PET-MAD-S 1.6 (machine-learned potential) run on WN (space group P63/mmc) finished: atomic volume = 10.0 Å3/atom [lab value: WN (P-6m2): volume = 10.23 Å³/atom (diffraction)]
GGA-PBEsol run on RbYCdAs₂(010) surface (space group Cmc2₁, no. 36), 22.5-Å-thick slab finished: IP = 3.50 eV
GGA-PBEsol run on ordered Cd₀.₅Hg₀.₅S(11-20) surface (space group P3m1, no. 156), 4.2-Å-thick slab finished: average nearest-neighbor distance = 2.442 Å, slab thickness between the outermost nuclei = 2.465 Å, shortest interatomic contact = 2.440 Å
AM05 run on Ti₂N₂O (space group Cmc2₁, no. 36) (remark: doubtful: it includes the strain energy of another functional's geometry) finished: E_form = -2.02 eV atom⁻¹
GGA-PBEsol run on TaN (space group P-6m2), neutral N vacancy, under -2.4% of biaxial strain in the (0001) plane, 36-atom cell finished: electronic DOS in a window of about ±0.4 eV centered on the Fermi energy = 0.157 states/eV per atom
GGA-PBE run on ZrTiN (space group Cmmm) finished: lattice parameter a = 7.033 Å, unit-cell parameter b = 7.676 Å, lattice constant c = 3.176 Å, mass per unit volume = 5.931 g/cm3, average nearest-neighbor distance = 2.159 Å, shortest interatomic contact = 2.114 Å
SevenNet-l3i5 (machine-learned potential) run on spinel germanium(IV) nitride, S_N, site fraction 1/16 finished: energy of substitution = 1.72 eV
vdW-DF-C09 run on chromium(III) oxychloride (CrOCl), neutral Vac_Cr in a sheet, 24-atom supercell finished: total magnetization of the cell = 18 Bohr magnetons, highest spin moment of any atom = 2.497 Bohr magnetons
GGA-PBEsol run on InAl₂N₂P(11-20) surface (space group P3m1, no. 156), 3.5-Å-thick slab finished: calculated band-gap energy = 1.99 eV
SevenNet-0 (machine-learned potential) run on calcium orthoplumbate (Ca₂PbO₄) (space group Pbam, no. 55) finished: E_form = -2.19 eV atom⁻¹
PBE+D3(BJ) run on Si₂GeC (space group P1, no. 1), neutral Vac_C (site 2 of 3), 36-atom supercell finished: electronic DOS in a window of about ±0.4 eV centered on the Fermi energy = 0.141 states/eV per atom
r²SCAN+rVV10 run on orthorhombic platinum monogermanide(100) surface, 11.5-Å-thick slab finished: electronic DOS in a window of about ±0.2 eV centered on the Fermi energy = 0.319 states/eV per atom